Computed values

When SrAuZn2Sn [Imm2] is calculated with PET-MAD-S 1.6 (machine-learned potential) (remark: without LO-TO splitting), the highest phonon wavenumber at q = 0 (without LO–TO splitting) is 184 cm-1.
We ran HSE12s on Pd3CuIn2 [P4/mmm] and found that its D(E) averaged from about 0.2 eV below to about 0.2 eV above EF is 0.274 states/eV per atom.
We ran PET-OMat-S (machine-learned potential) on AgRu2 [P-6m2, hexagonal] and found that its mean atomic volume is 15.0 Å3/atom.
When HfLi3NaS4 [P-43m, cubic] is calculated with HSE06, the theoretical VBM–CBM gap is 4.56 eV.
When In2Al2PAs3 [R3m] (+3.38% shear strain between [1-100] and [11-20]) is calculated with r²SCAN+D3(BJ)-ATM, the E_strain is 3.610 meV/atom and the shear stress σs is 1.388 GPa.
We ran PBEsol on Hg3S2Se [Imm2] (on the lattice of Cd3S2Se) (remark: without LO-TO splitting) and found that its highest phonon wavenumber at q = 0 (without LO–TO splitting) is 284 cm-1.
We ran SevenNet-0 (machine-learned potential) on Nb5TiC3 [R3, rhombohedral] (remark: doubtful: the cell is unstable against strain in DFT) and found that its incompressibility is 198 GPa.
When ordered NiGa0.5Al0.5 [Fm-3m, cubic] is calculated with r2SCAN, the mean atomic volume is 11.8 Å3/atom.
When CuScSi [P63/mmc, hexagonal] (under biaxial strain of +1.6% in the (0001) plane) is calculated with LDA, the lowest optical-branch frequency at the BZ center (negative for an imaginary mode) is -178.6 cm-1.
When wurtzite InP [P63mc, hexagonal] (under biaxial strain of -4.5% in the (10-10) plane) is calculated with HSE06, the theoretical smallest valence-to-conduction band gap at the same k-point is 1.327 eV. In experiments on InP (P63mc), the band gap is 1.42 eV (nanostructure, 300 K, photoluminescence).
We ran HSE06 on BiLiSr [P-6m2, hexagonal] and found that its mean atomic volume is 30.3 Å3/atom.
When In4Ba3O9 [R-3, rhombohedral] is calculated with r²SCAN+rVV10, the theoretical VBM–CBM gap is 2.28 eV.